Simulation summary

Crystal & Space group & System & lab value & Functional & B_0 [GPa] \\
\hline
cubic Laves phase CaAl2 & - & - & bulk modulus 47 GPa & PBEsol & 59 \\
PbCdSe2 & R-3m & - & - & LDA & 67 \\
RhCoAu2 & C2/m & - & - & SevenNet-l3i5 (machine-learned potential) & 183 \\
NbP & I41md & - & bulk modulus 207 GPa (synchrotron XRD in a diamond anvil cell) & PBEsol & 203 \\
C6 Nb5 Si1 & P31m, trigonal & - & - & MACE-MPA-0 (machine-learned potential) & 228 \\
rutile MnF2 & P42/mnm, tetragonal & - & bulk modulus 88.3 GPa (rutile, single crystal, 293 K, from measured elastic constants, ultrasonic light diffraction) & PBEsol & 96 \\
As2 B3 Ga3 Sb4 & Cm, monoclinic & - & - & PET-OMAD-S (machine-learned potential) & 75 \\
Al1 Ga2 N3 & Immm, orthorhombic & - & - & PBEsol & 243 \\
Fe2 Ni3 Pt3 & P-4m2, tetragonal & - & - & PET-OMat-S (machine-learned potential) & 115 \\
wurtzite HgS & - & started as wurtzite & HgS (cinnabar): bulk modulus 19.4 GPa (isothermal, powder XRD) & r2SCAN & 58 \\
Cd1 Ge1 O6 Zn4 & R3, rhombohedral & - & - & CHGNet 0.3.0 (machine-learned potential) & 85 \\
Cl1 Tl1 & Fm-3m, cubic & - & Cl1 Tl1 (cubic, Pm-3m): bulk modulus 23.56 GPa & r2SCAN & 22 \\
wurtzite CdSe & P63mc, hexagonal & - & bulk modulus 53 GPa (wurtzite) & PBEsol & 53 \\
O3 P4 S3 & C2, monoclinic & - & - & PBE+D3(BJ) & 21 \\
cubic AlP & - & - & bulk modulus 95 GPa & r²SCAN+D4 & 93 \\
ordered VSe0.5S0.5 & C2/m, monoclinic & - & - & PET-MAD-S 1.6 (machine-learned potential) & 130 \\
Al1 As4 In4 P1 & I4mm, tetragonal & - & - & PET-OMAD-S (machine-learned potential) & 66 \\
ordered AgI0.75Cl0.25 & Pm-3m, cubic & - & - & PET-MAD-S 1.6+D3(BJ) (machine-learned potential) & 41 \\
Heusler TiCo2Mn & Fm-3m, cubic & - & - & PET-OMat-S (machine-learned potential) & 148 \\
ScBi & Fm-3m & on the lattice of ScSb & - & PET-OMat-S (machine-learned potential) & 75 \\
L12 NbRu3 & Pm-3m & at 7.5 GPa & - & LDA & 349 \\
Au1 Ir1 Li1 & Imma, orthorhombic & - & - & PET-OMat-S (machine-learned potential) & 110 \\
Cd1 Pb4 Se5 & I4/mmm, tetragonal & - & - & PET-OMat-S (machine-learned potential) & 42 \\
Ge2 Si2 Ta1 W1 & Cm, monoclinic & - & - & PET-OMAD-S (machine-learned potential) & 179 \\